DFT results

Compound; Space group; System; Method; Remark; Result; experiment
TlBiTeSe; C2/m; -; rev-vdW-DF2; -; formation energy per atom -0.38 eV atom⁻¹; -
rock salt NaH; -; -; GGA-PBE; -; incompressibility 23 GPa; bulk modulus 19.4 GPa (powder, high-pressure X-ray diffraction)
breithauptite (NiSb); -; -; DFT-LDA; -; "density of electronic states g(E) within roughly 0.2 eV on either side of the Fermi level 0.475 states/eV per atom; Fermi velocity averaged over the Fermi surface 6.419 10⁵ m/s"; -
rock-salt TiC; Fm-3m; -1.6% biaxial strain in the (001) plane; optB88-vdW; -; "density of electronic states g(E) within roughly 0.2 eV on either side of the Fermi level 0.143 states/eV per atom; Drude plasma energy ħω_p averaged over directions 3.614 eV; intraband plasma energy for polarisation parallel to the basal plane 3.628 eV; Drude plasma energy ħω_p along the c axis 3.586 eV; ρ × λ (directional average) 23.40 10⁻¹⁶ Ω m²; in-plane ρ0 × λ (⊥ c) 23.47 10⁻¹⁶ Ω m²"; -
HgTe; F-43m; at 2 GPa; SCAN; -; mean atomic volume 32.7 Å³/atom; HgTe (F-43m) at ambient pressure: volume 34.01 Å³/atom (diffraction)
cubic InP; No. 216; -2.4% axial strain in the [111] direction; GGA-PBEsol; -; incompressibility 70 GPa; unstrained InP (F-43m): bulk modulus 71 GPa (from measured elastic constants)
rock-salt ZrN; Fm-3m; -; GGA-PBE; -; density of electronic states g(E) within roughly 0.4 eV on either side of the Fermi level 0.331 states/eV per atom; -
HfNb3N4; No. 187; -; GGA-PBEsol; -; "softest optical mode frequency at q = 0 (negative if unstable) 99.07 cm-1; phonon-induced electrical resistivity parallel to the basal plane at 300 K 17.76 μΩ·cm; phonon contribution to the c-axis resistivity at 300 K 92.20 μΩ·cm; dimensionless electron–phonon coupling λel-ph 0.210; mean free path le of conduction electrons at 300 K 12.52 nm"; -
ScInN2; No. 166; +2.4% (10-10) biaxial strain, out-of-plane dimension fixed; GGA-PBEsol; -; theoretical direct gap Eg,dir 2.032 eV; -
NbSiAs; No. 129; -2.4% (001) biaxial strain; PET-OMat-S (machine-learned potential); -; mean atomic volume 15.9 Å³/atom; unstrained NbSiAs (P4/nmm): volume 16.04 Å³/atom (diffraction)
GaAlP2; No. 115; -; GGA-PBEsol; -; incompressibility 86 GPa; -
α-CsCl; No. 221; -; GW (G₀W₀@PBE); -; theoretical VBM–CBM gap 7.89 eV; band gap 8.3 eV
SbBN2; No. 115; -; GGA-PBEsol; -; "density 6.438 g/cc; mean distance to the closest neighbouring atom 1.785 Å; a 2.823 Å; length of lattice vector c 5.198 Å; average distance from the Sb site to its 4 nearest neighbors 2.301 Å"; -
AlBAs2; No. 115; -; PET-OMAD-S (machine-learned potential); -; incompressibility 91 GPa; -
HfNb2N3; No. 139; -; GGA-PBEsol; -; softest optical mode frequency at q = 0 (negative if unstable) 110.0 cm-1; -
Rb; No. 229; +0.8% (001) biaxial strain; SevenNet-0 (machine-learned potential); doubtful: the cell may not be fully relaxed; "ΔE vs. the undeformed cell 0.000 meV/atom; average in-plane stress (tensile positive) 0.000 GPa"; -
2H delafossite AlAuO2; -; -; PET-OMat-S (machine-learned potential); -; "lattice thermal conductivity at 300 K, averaged over x, y and z 33.36 W/(m·K); in-plane (⊥ c) lattice thermal conductivity at 300 K 34.39 W/(m·K); lattice contribution to the c-axis thermal conductivity at 300 K 31.29 W/(m·K); lattice thermal conductivity (κxx + κyy + κzz)/3 at 300 K with one isotope per element 33.38 W/(m·K)"; -
Mg2ZnO3; I4/mmm; +2.25% biaxial strain in the (001) plane, other dimensions held; HSE06@PBE; -; theoretical VBM–CBM gap 4.09 eV; -
VWC; I-4m2; -; GGA-PBEsol; -; "density of electronic states g(E) within roughly 0.2 eV on either side of the Fermi level 0.657 states/eV per atom; polycrystalline shear modulus in the Voigt-Reuss-Hill approximation 140.5 GPa; E_Hill 354.8 GPa; C11 615.3 GPa; C12 130.4 GPa; C13 150.6 GPa"; -
delafossite CuGaO2; -; -; GGA-PBEsol; -; "a 2.974 Å; length of lattice vector c 17.14 Å; density 6.271 g/cc; mean distance to the closest neighbouring atom 1.882 Å; minimum distance from Ga to its nearest neighbors 1.993 Å; longest Ga–neighbour distance in the first coordination sphere 1.993 Å"; a = 2.977, c = 17.171 Å (delafossite), density 6.034 g/cm³ (X-ray)
NaYS2; No. 166; at 1 gigapascals; SCAN; -; mean atomic volume 22.0 Å³/atom; NaYS2 (R-3m) at ambient pressure: volume 22.49 Å³/atom (302 K, diffraction)
Ba2BeN2; I4/mmm; -; PBE+D4; -; mean atomic volume 20.1 Å³/atom; -
rock-salt ZrC; Fm-3m; at 4 GPa; GGA-PBE; -; "density of electronic states g(E) within roughly 0.2 eV on either side of the Fermi level 0.152 states/eV per atom; Fermi velocity averaged over the Fermi surface 5.616 10⁵ m/s; Drude plasma energy ħω_p averaged over directions 3.170 eV; ρ × λ (directional average) 31.50 10⁻¹⁶ Ω m²"; -
Hf4Ni4SnGe3; No. 215; -; GGA-PBEsol; -; formation energy per atom -0.76 eV atom⁻¹; -
KLiTe; No. 129; -; GGA-PBEsol; -; "a 4.779 Å; length of lattice vector c 7.650 Å; density 3.301 g/cc; mean distance to the closest neighbouring atom 3.058 Å"; a = 4.839, c = 7.717 Å (diffraction)
NaTlO2; No. 166; -; MS2; -; harmonic mean of the directional hole effective masses 1.108 m_0; -
BeSO4; No. 82; -; DFT-LDA; doubtful; harmonic mean of the directional hole effective masses 3.700 m_0; -
CaCuO2; P4/mmm; -; revPBE; -; "density of electronic states g(E) within roughly 0.2 eV on either side of the Fermi level 0.185 states/eV per atom; Fermi velocity averaged over the Fermi surface 6.485 10⁵ m/s"; -
LaAl4; No. 139; -; CHGNet 0.3.0 (machine-learned potential); -; mean atomic volume 21.2 Å³/atom; -
CaF2-type PtAl2; -; at 1.5 gigapascals; PET-OMat-S (machine-learned potential); without LO-TO splitting; ω_max(Γ) 275 cm-1; -
rock-salt BaS; Fm-3m; -; GGA-PBEsol; -; mean atomic volume 31.9 Å³/atom; volume 32.58 Å³/atom (diffraction)
TiTa2Ru3; No. 123; -; GGA-PBEsol; -; incompressibility 261 GPa; -